Q: What does PET-OMat-S (machine-learned potential) give for LaNiGa2 [Cmmm] (+1.2% uniaxial strain along [010])?
A: The strain energy per atom is 0.983 meV atom⁻¹ and the uniaxial tensile stress (negative in compression) is 1.300 GPa.

Task: estimate the r²SCAN result for ordered Ta$_{0.5}$Nb$_{0.5}$Ru [P4mm] ((110) biaxial strain, ε = +1.5%).
Answer: D(E) averaged from about 0.4 eV below to about 0.4 eV above E$_{F}$ 0.745 states/eV per atom and average in-plane stress (tensile positive) 4.580 GPa

Q: What does WC give for SnMo [P6$_{3}$mc]?
A: The mean atomic volume is 22.4 Å³ per atom.

In the lab, unstrained Co5La (P6/mmm) shows an ordered moment of 1.6 μB (for Co, 293 K, time-of-flight neutron powder diffraction).
Q: What does PBEsol give for CaCu5-type Co$_{5}$La [P6/mmm] ((11$\bar{2}$0) biaxial strain, ε = +1.6%)?
A: The D(E) averaged from about 0.2 eV below to about 0.2 eV above E$_{F}$ is 1.550 states/eV per atom, the spin polarization ratio near the Fermi energy is -79.44 %, the maximum atom-resolved spin moment is 1.470 μ_B, the strain energy per atom is 2.929 meV atom⁻¹ and the average in-plane stress (tensile positive) is 2.426 GPa.

Q: What does PET-OMAD-S (machine-learned potential) give for In$_{2}$NAs [P$\bar{4}$m2]?
A: The mean atomic volume is 21.2 Å³ per atom.

Task: estimate the PBE result for NbFeLiO$_{4}$ [Imma] (FM state).
Answer: mean atomic volume 11.5 Å³ per atom

Task: estimate the MACE-MPA-0 (machine-learned potential) result for Pt$_{2}$VSi$_{3}$ [Pmc2$_{1}$] ((001) biaxial strain, ε = +2%).
Answer: strain energy per atom 10.38 meV atom⁻¹ and average in-plane stress (tensile positive) 5.513 GPa

Q: What does MACE-MPA-0 (machine-learned potential) give for InNaClBr [P4mm] (remark: without LO-TO splitting)?
A: The highest phonon wavenumber at q = 0 (without LO–TO splitting) is 178 cm-1.

Q: What does PBEsol give for ordered Ta$_{0.5}$Nb$_{0.5}$C [Cm] (uniaxial strain ∥ [001]: +1%)?
A: The D(E) averaged from about 0.4 eV below to about 0.4 eV above E$_{F}$ is 0.338 states/eV per atom, the strain energy per atom is 1.624 meV atom⁻¹ and the uniaxial tensile stress (negative in compression) is 4.789 GPa.

Experimentally, Al2O3 (R-3c) has a static permittivity of 9.4 (96% alumina ceramic).
Task: estimate the PBEsol result for theta-Al$_{2}$O$_{3}$ [C2/m].
Answer: static k value 8.8

Q: What does PBE give for a sheet of WMoS4 (+1% uniaxial strain in its plane, at right angles to a shortest lattice vector)?
A: The ionization potential is 5.83 eV.

When unstrained VCrO4 (Cmcm) is measured, the ordered moment is 2.1 μB (powder, for Cr, 4.2 K, low-resolution neutron diffraction).
Task: estimate the SCAN result for VCrO$_{4}$-III (under uniaxial strain of -1.5% in the [001] direction, other dimensions fixed).
Answer: maximum atom-resolved spin moment 2.760 μ_B

Task: estimate the HSE06 result for Rb$_{2}$P$_{3}$ [Fmmm].
Answer: calculated direct gap E$_{g}$,dir 1.376 eV

Q: What does r²SCAN give for Al$_{2}$Ga$_{4}$P$_{5}$As [Cm] ((001) biaxial strain, ε = +2%)?
A: The directionally averaged hole effective mass (harmonic mean) is 0.314 mₑ.

Q: What does PET-OMAD-S (machine-learned potential) give for BiMgCs [P4/nmm] (remark: without LO-TO splitting)?
A: The highest phonon wavenumber at q = 0 (without LO–TO splitting) is 229 cm-1.

Task: estimate the LDA result for Al$_{2}$In$_{2}$N$_{3}$P [Pmm2] (uniaxial strain ∥ [100]: -1.5%).
Answer: mean atomic volume 14.5 Å³ per atom